Simulation summary

DFT (r2SCAN) gives a neutral missing As atom (VAs) (site 2 of 5) in In4Al2PAs5 (P3m1) (periodic cell with 36 atoms) a largest atomic spin magnetic moment of 0.075 μB.
PET-OMat-S (machine-learned potential) predicts that V2RhGa (I4/mmm) has a V/N of 14 Å^3/atom.
DFT (PBEsol) gives Zr4IrPt (P4/mcc) a N(E) within ~0.4 eV of EF of 1.168 states/eV per atom, a polycrystalline shear modulus in the Voigt-Reuss-Hill approximation of 34.38 GPa, an E_VRH of 95.88 GPa, a stiffness matrix element C11 of 202.0 GPa, a stiffness matrix element C12 of 163.2 GPa and a stiffness matrix element C13 of 99.42 GPa.
DFT (PBEsol) gives a (100)-oriented surface of Mn2FeCo (I-4m2) (t_film = 3.5 Å) an E_surf of 3.1 J/m^2.
hybrid DFT (HSE06) gives a (010) film of Ni2GaP (about 8 Å thick (on the ordered crystal's own axes), with As for the outermost P) a WF of 4.9 eV.
hybrid DFT (HSE06) predicts that rubidium hydrosulfide (Cmcm) has a ΔHf of -0.8 eV atom⁻¹. Measurements on RbHS (R-3m) find a formation enthalpy of -62.4 kcal/mol, or -0.902 eV/atom (298 K).
hybrid DFT (HSE06) predicts that Zn substituting for Al (site 2 of 2) in Al2B4N5As (R3) (1 in 8) has a calculated maximum gap around the Fermi energy of 3.409 eV, a calculated highest occupied to lowest unoccupied eigenvalue gap of 0.879 eV, a total spin magnetic moment of the cell of 1 μB and a largest atomic spin magnetic moment of 0.230 μB.
rVV10 predicts that a sheet of TiS2I2 (P-1) (1 layer) has a calculated band-gap energy of 0.7 eV.
DFT (PBEsol) predicts that Y2Nb2C3 (C2/m) has a wavenumber of the lowest-lying optical phonon at the Brillouin zone centre (negative if imaginary) of 149.2 cm⁻¹.
TM predicts that a neutral Mo vacancy in Ba2MoO4 (I4/mmm) (35-atom cell, from the pure elements) (remark: doubtful: it includes the strain energy of another functional's geometry) has a formation enthalpy of 1.3 eV.
DFT (PBEsol) predicts that ordered Hf0.25Zr0.25Ti1.5Pd2InSb (C2) has a ΔHf of -0.6 eV atom⁻¹.
r2SCAN+SOC predicts that the (10-10) surface of Mg2Ga (P-62m) (20.1 Å film) (remark: doubtful: it includes the strain energy of another functional's geometry) has an E_surf of 0.8 J/m^2.
PBEsol+U predicts that a Li atom occupying a Bi lattice site (LiBi) in MgBi2O6 (P42/mnm) (on 1 of 8 sublattice sites) has a calculated highest occupied to lowest unoccupied eigenvalue gap of 0.000 eV.
hybrid DFT (HSE06) predicts that a neutral missing Mo atom (VMo) in Zr3MoRh2 (P4/mmm) (periodic cell with 24 atoms) has a N(E) within ~0.4 eV of EF of 0.554 states/eV per atom.
DFT (PBEsol) predicts that Ca5RhPd4 (P4/mmm) has a stiffness matrix element C33 of 87.94 GPa, a stiffness matrix element C44 of 30.86 GPa, a Hill-averaged Poisson ratio of 0.319, a longitudinal wave speed cL in a polycrystal of 4.181 km s⁻¹, a polycrystalline transverse sound velocity of 2.155 km s⁻¹ and a θD from the mean sound velocity of 263.0 K.
hybrid DFT (HSE06) predicts that a (001)-oriented surface of ScSbO4 (P21/c) (t_film = 5.3 Å) has an electron affinity (EA) of 4.0 eV.
HISS gives the (100) surface of Pt4Pd4Bi (I4/mmm) (4.2 Å film) (remark: doubtful: it includes the strain energy of another functional's geometry) an E_surf of 1.7 J/m^2.
DFT (LDA) predicts that Hf6PtAl2 (P-62m) has a N(E) within ~0.4 eV of EF of 0.889 states/eV per atom.
DFT (r2SCAN) gives Au2Ag3 (Immm) a V/N of 17 Å^3/atom.
HSE12s predicts that TaV2Ni (Ama2) has a N(E) within ~0.4 eV of EF of 0.807 states/eV per atom.
MACE-MPA-0 (machine-learned potential) gives tantalum (Fd-3m) a V/N of 19 Å^3/atom. When Ta (P-421m) is measured, the volume is 18.41 Å³/atom (diffraction).
PET-MAD-S 1.6 (machine-learned potential) predicts that an Ag atom occupying an Au lattice site (AgAu) in AuCu4Sn3 (Pmm2) (on 1 of 4 sublattice sites) has a substitution energy E_sub of 0.3 eV.
DFT (PBEsol) gives a (100)-oriented surface of ZrWCoSi2 (I-4m2) (t_film = 3.7 Å) a WF of 4.3 eV.
HSE06+D3(BJ) predicts that Ta2Mo2SSe6I (Pm) (near configuration) (remark: doubtful: it includes the strain energy of another functional's geometry) has an E(pair) − E(isolated defects) of 0.124 eV.